## Li2CdPd [Fm-3m]
DFT (PBE) results
remark: doubtful
⟨v_F⟩: 8.772 10⁵ m/s

## Al3PAs2 [P3m1]
SCAN results
hole effective mass (harmonic mean over directions): 0.328 mₑ

## lithium niobium bismuth selenide (Li2NbBiSe6) [R-3], external pressure of 3 GPa
DFT (PBEsol) results
dilatation ΔV/V: -6.265 %

## alpha-Sn [Fd-3m]
GFN1-xTB (tight binding) results
G_VRH: 16.06 GPa
isotropic Young's modulus in the Voigt–Reuss–Hill (VRH) scheme: 44.16 GPa
single-crystal elastic constant C11: 74.84 GPa
single-crystal elastic constant C12: 50.69 GPa
single-crystal elastic constant C44: 19.44 GPa
Poisson's ratio (Hill): 0.375
measured: C11 69 GPa (cubic, single crystal), C12 29.3 GPa (inelastic neutron scattering), C44 36.2 GPa (inelastic neutron scattering); Sn (I41/amd): shear modulus 20.8 GPa (polycrystal, rolled), Young's modulus 44.3 GPa (298 K, commercially pure); Sn (tetragonal, I41/amd): Poisson's ratio 0.33 (298 K)

## hafnium vanadium nickel silicide (HfVNiSi2) [I-4m2]
SevenNet-l3i5 (machine-learned potential) results
single-crystal elastic constant C44: 69.13 GPa
Poisson's ratio (Hill): 0.357

## Hf2TiSe6, sheet, -1% uniaxial strain along a shortest lattice vector
r2SCAN meta-GGA results
electron affinity (EA): 5.3 eV

## fcc iron
EAM (force field) results
remark: not the ground state
G_VRH: 28.67 GPa
isotropic Young's modulus in the Voigt–Reuss–Hill (VRH) scheme: 78.58 GPa
single-crystal elastic constant C11: 105.6 GPa
single-crystal elastic constant C12: 98.77 GPa
single-crystal elastic constant C44: 80.01 GPa
Poisson's ratio (Hill): 0.370
measured: Young's modulus 120 GPa (austenite (fcc), 1185 K, dynamic technique), C11 154 GPa (γ (fcc), single crystal, 1428 K, adiabatic, approximate), C12 122 GPa (γ (fcc), single crystal, 1428 K, adiabatic, approximate), C44 77 GPa (fcc, 1428 K); Fe (Im-3m): Poisson's ratio 0.288 (300 K); Fe (α, Im-3m): shear modulus 80 GPa (298 K)

## ordered W0.5Mo0.5S2, nanosheet, +1% in-plane uniaxial strain perpendicular to the shortest lattice vector
PET-OMat-S (machine-learned potential) results
strain energy per atom: 1.094 meV per atom
in-plane uniaxial stress (+ tensile, − compressive): 1.183 N/m

## lithium thallium nickel fluoride (LiTl2NiF6) [Fm-3m]
PBE+U results
E_f: -2.3 eV atom⁻¹

## CaFe2Si4O12 [C2]
r2SCAN meta-GGA results
remark: not the ground state
atomic volume: 11 A^3/atom

## TiO2 [P3121]
GFN1-xTB (tight binding) results
conduction-band effective mass: 2.01 mₑ
measured: TiO2 (anatase, I41/amd): electron mass 1 m_e (smallest effective mass, slightly oxygen-deficient)

## titanium niobium carbide (TiNbC2) [P4/mmm]
r2SCAN meta-GGA results
bulk modulus: 290 GPa

## IrNi3Si4 [Pm]
DFT (PBE) results
atomic volume: 13 A^3/atom

## mullite-type Bi2Al4O9, ε_biax = -1% in the (001) plane
DFT (PBE) results
hole effective mass (harmonic mean over directions): 2.074 mₑ
strain energy per atom: 1.747 meV per atom
average of the two in-plane principal stresses (tension taken as positive): -2.296 GPa

## AgCuSn intermetallic [I4mm], external pressure of 16 GPa
LAK results
density of states within about 0.2 eV of the Fermi energy: 0.238 states/eV per atom
⟨v_F⟩: 11.28 10⁵ m/s

## CoAl2O4 (cobalt aluminate) [Fd-3m]
CHGNet 0.3.0 (machine-learned potential) results
atomic volume: 10 A^3/atom

## In3GaP4 [R3m], +1.5% uniaxial strain along [0001]
DFT (PBEsol) results
atomic volume: 24 A^3/atom

## Ba2CdTeS6 [I4/m], external pressure of 1.5 GPa
DFT-LDA results
density of states within about 0.2 eV of the Fermi energy: 0.216 states/eV per atom

## lanthanum rhodium cobalt carbide (La8Rh3Co2C12) [C2/m]
DFT (PBE) results
E_f: -0.3 eV atom⁻¹

## ordered GaP0.4As0.6 [Imm2]
GFN1-xTB (tight binding) results
atomic volume: 23 A^3/atom

## ordered Si0.125Ge0.875 [Amm2]
MS2 results
remark: doubtful: it includes the strain energy of another functional's geometry
E_f: 0.1 eV atom⁻¹

## KIn2CSb [P4mm]
r2SCAN+D3(BJ) results
calculated VBM–CBM gap: 0.0 eV

## titanium tantalum niobium carbide (TiTa4NbC6) [Cm], uniaxially strained by -3% along [010]
DFT (PBE) results
distance from carbon to the furthest atom in its first coordination sphere: 2.277 Å
mean lateral strain ε_lat: 0.721 %

## tin lead zirconium oxide (SnPbZr2O6) [Pmm2], uniaxially strained by +1.5% along [010]
DFT-LDA results
conduction-band effective mass: 0.37 mₑ